formula, space group, case, method, cell volume per atom [Å³ per atom], experiment
rock-salt ZrC, Fm3̄m, -, PET-OMAD-S (machine-learned potential), 12.7, "volume 12.98 Å³/atom (298 K, diffraction)"
D022 NbAl₃, -, -, WC, 15.7, -
GaAl2P2As, P3m1, -, DFT (LDA), 20.7, -
wurtzite AlN, P63mc, -1% biaxial strain in the (0001) plane, MEAM (force field), 10.3, unstrained AlN (P63mc): volume 10.43 Å³/atom (diffraction)
IrCuAl3, P3m1, -, DFT (r2SCAN), 15.2, -
RuRhAl₂, P4/mmm, -, DFT (r2SCAN), 13.2, -
B₄C₃, R3̄m, -, DFT-PBEsol, 6.3, -
cubic BAs, F4̄3m, ε_biax = +3% in the (001) plane, DFT-PBEsol, 14.3, unstrained BAs (F-43m): volume 13.63 Å³/atom (diffraction)